{"compound": "hexagonal Pd2Ge", "space_group": "P-62m", "method": "r2SCAN meta-GGA", "sum of the elastic compliance constants s11 and s12 at 0 K [1/TPa]": 10.1, "elastic compliance S13 at 0 K [1/TPa]": -9.10, "elastic compliance S33 at 0 K [1/TPa]": 22.3}
{"compound": "Li2O2", "space_group": "C2/m", "method": "r2SCAN meta-GGA", "rms atomic displacement of lithium per Cartesian direction at 298 K [Å]": 0.109, "rms atomic displacement of oxygen per Cartesian direction at 298 K [Å]": 0.095}
{"compound": "LiHC2O2", "space_group": "#2", "system": "holes", "method": "r2SCAN with spin–orbit coupling", "peak thermoelectric power factor per relaxation time at 300 K [×10¹⁰ W/(m K² s)]": 18, "peak thermoelectric power factor per relaxation time at 600 K [×10¹⁰ W/(m K² s)]": 24, "peak thermoelectric power factor per relaxation time at 900 K [×10¹⁰ W/(m K² s)]": 25}
{"compound": "I1 O6 Pb1 Rb1", "space_group": "#182", "system": "at 600 kelvin", "method": "r2SCAN meta-GGA", "phonon frequency below which 50% of the heat is carried for a grain size of 100 nm [cm⁻¹]": 45, "phonon frequency below which 90% of the heat is carried for a grain size of 100 nm [cm⁻¹]": 170}
{"compound": "Bi5 La1 O9", "space_group": "#8", "system": "holes", "method": "HSE06 with spin–orbit coupling", "S (300 K, doping 1e+18 cm⁻³) [μV K⁻¹]": 698, "S (300 K, doping 1e+19 cm⁻³) [μV K⁻¹]": 499, "S (300 K, doping 1e+20 cm⁻³) [μV K⁻¹]": 299, "S (300 K, doping 1e+21 cm⁻³) [μV K⁻¹]": 81}
{"compound": "Mg1 Pd1 Sn1", "space_group": "#216", "method": "PBEsol with spin–orbit coupling", "transition temperature T_c calculated with μ* set to 0.10 [K]": 0.11, "transition temperature T_c calculated with μ* set to 0.16 [K]": 0.00}
{"compound": "Mg2 O6 Ru1 Zn1", "space_group": "#146", "system": "at 600 kelvin", "method": "r2SCAN meta-GGA", "phonon frequency below which 50% of the heat is carried for a grain size of 100 nm [cm⁻¹]": 69, "phonon frequency below which 90% of the heat is carried for a grain size of 100 nm [cm⁻¹]": 282}
{"compound": "bismuth sulphide", "space_group": "#166", "observed": "Bi2S3 (Pnma): cohesive energy 2.89 eV per atom (heats of formation), formation enthalpy -0.297 eV per atom; Bi2S3 (bismuthinite, stibnite type, Pnma): density 6.8081 g/cm³ (299 K, X-ray diffraction)", "method": "r2SCAN+rVV10", "distance to the convex hull [meV per atom]": 33, "atomization energy per atom [eV/atom]": 3.29, "crystallographic density D_x [g/cm^3]": 6.52, "SOC-corrected formation energy [eV/atom]": -0.294}
{"compound": "Fe1 Ru1 Te4", "space_group": "#10", "method": "r2SCAN with spin–orbit coupling", "remark": "The undoped crystal's own electrons and holes change the coefficient by 10 μV/K or more up to 10¹⁹ per cm³ at 600 K and up to 10²⁰ at 900 K, and the second set's often at heavier doping and lower temperature too. Those values hang on the gap, and on giving electrons and holes the same relaxation time. r2SCAN usually makes a gap too narrow", "number density of carriers of each sign without doping at 300 K [per cm³]": 1.3e+16, "number density of carriers of each sign without doping at 600 K [per cm³]": 2.1e+18, "number density of carriers of each sign without doping at 900 K [per cm³]": 1.8e+19}
{"compound": "tetragonal diindium trisulfide", "method": "r2SCAN meta-GGA", "F_vib including zero-point energy at 50 K [meV per atom]": 35, "F_vib including zero-point energy at 100 K [meV per atom]": 31, "F_vib including zero-point energy at 200 K [meV per atom]": 12, "F_vib including zero-point energy at 298 K [meV per atom]": -16, "F_vib including zero-point energy at 600 K [meV per atom]": -146, "F_vib including zero-point energy at 1000 K [meV per atom]": -377}
{"compound": "orthorhombic CaVO3", "space_group": "#62", "method": "HSE06 hybrid DFT", "high-frequency relative permittivity": 5.76, "refr. index": 2.40, "birefringence Δn": 0.112, "normal-incidence reflectance below the band gap": 0.170, "α_el [Å³ per formula unit]": 7.89}
{"compound": "Li2RhF6", "space_group": "P42/mnm", "method": "r2SCAN meta-GGA", "remark": "In frozen waves, with the same functional and other k-points, the mode nearest to the one at 516i cm⁻¹ lies at 483i, so that frequency is doubtful; In frozen waves, with the same functional and other k-points, the mode nearest to the one at 470 cm⁻¹ lies at 429, so that frequency is doubtful", "per cent change in a-axis length for a unit-cell volume change of 1 per cent": 0.34, "Δc/c (%) per 1% ΔV/V": 0.32}
{"compound": "ordered Mg0.25Cd0.75Te", "space_group": "#121", "method": "r2SCAN+rVV10", "specific heat capacity at constant volume c_V (T = 298 K) [J g⁻¹ K⁻¹]": 0.221}
{"compound": "CaAsP2", "space_group": "P-1", "system": "at 600 K", "method": "r2SCAN meta-GGA", "κ_L ∥ a (within one 100 nm grain) [W m⁻¹ K⁻¹]": 1.9, "lattice thermal conductivity along the b axis within a single 100 nm grain [W m⁻¹ K⁻¹]": 1.2, "c-axis lattice thermal conductivity of a single 100 nm grain [W m⁻¹ K⁻¹]": 1.9}
{"compound": "Cu3 F12 P1", "space_group": "#229", "method": "r2SCAN meta-GGA", "remark": "has imaginary modes; may be too low, without LO-TO splitting", "largest phonon frequency in the Brillouin zone [cm⁻¹]": 815}
{"compound": "ordered In0.5Al0.5Sb", "space_group": "#122", "system": "at 600 kelvin", "method": "r2SCAN+rVV10", "lattice thermal conductivity (k_L) [W m⁻¹ K⁻¹]": 6.3, "isotopically pure lattice thermal conductivity [W m⁻¹ K⁻¹]": 6.3, "lattice thermal conductivity including grain-boundary scattering (100 nm grains) [W m⁻¹ K⁻¹]": 2.5, "lattice thermal diffusivity (D_lat) [mm²/s]": 4.9, "volumetric heat capacity at constant volume [MJ/(m³ K)]": 1.29, "heat-capacity-weighted anharmonic phonon linewidth as a percentage of frequency": 1.6}
{"compound": "B2 Ir3 Y1", "space_group": "#191", "method": "PBEsol with spin–orbit coupling", "ħω_p,a [eV]": 2.9, "ω_p (E ∥ c) [eV]": 5.8}
{"compound": "double perovskite Ca2TiSiO6", "system": "CB electrons", "method": "HSE06 with spin–orbit coupling", "S (900 K, doping 1e+18 cm⁻³) [μV K⁻¹]": -806, "S (900 K, doping 1e+19 cm⁻³) [μV K⁻¹]": -608, "S (900 K, doping 1e+20 cm⁻³) [μV K⁻¹]": -410, "S (900 K, doping 1e+21 cm⁻³) [μV K⁻¹]": -220}
{"compound": "S3 Se1 Sn3", "space_group": "#11", "system": "at 300 kelvin", "method": "r2SCAN+rVV10", "median mean free path of heat carriers [nm]": 5.9, "v_median of heat-carrying phonons [km s⁻¹]": 1.5, "τ_median of heat-conducting phonons [ps]": 4.1}
{"compound": "Ga1 In7 O12", "space_group": "#15", "method": "r2SCAN meta-GGA", "position of the strongest infrared absorption band [cm⁻¹]": 368, "IR intensity of the most intense mode [km/mol]": 1879, "total IR intensity [km/mol]": 12860, "highest longitudinal-optic (LO) polar mode frequency [cm⁻¹]": 629}
{"compound": "Cd1 Cu2 S2 Sn1 Te2", "space_group": "#42", "method": "r2SCAN+rVV10", "NN Cu–S separation [Å]": 2.32, "NN Sn–S separation [Å]": 2.49, "NN Cu–Te separation [Å]": 2.57, "NN Cd–S separation [Å]": 2.58}
{"compound": "Ca1 Sc2 Te4", "space_group": "#10", "system": "at 600 kelvin", "method": "r2SCAN+rVV10", "a-axis phonon thermal conductivity κ_ph [W m⁻¹ K⁻¹]": 2.4, "lattice thermal conductivity κ_l in the b direction [W m⁻¹ K⁻¹]": 2.8, "lattice thermal conductivity along the c axis [W m⁻¹ K⁻¹]": 1.6}
{"compound": "Al2 S1 Si1", "space_group": "#122", "method": "HSE06 hybrid DFT", "high-frequency relative permittivity": 8.41, "refr. index": 2.90, "birefringence Δn": 0.080, "normal-incidence reflectance below the band gap": 0.237, "α_el [Å³ per formula unit]": 14.7}
{"compound": "Ge1 Ir1 Sc1", "space_group": "#62", "method": "HSE06 with spin–orbit coupling", "σ_c/τ (undoped, 300 K) [×10¹⁸ per Ω m s]": 16, "σ_c/τ (undoped, 600 K) [×10¹⁸ per Ω m s]": 24, "σ_c/τ (undoped, 900 K) [×10¹⁸ per Ω m s]": 33}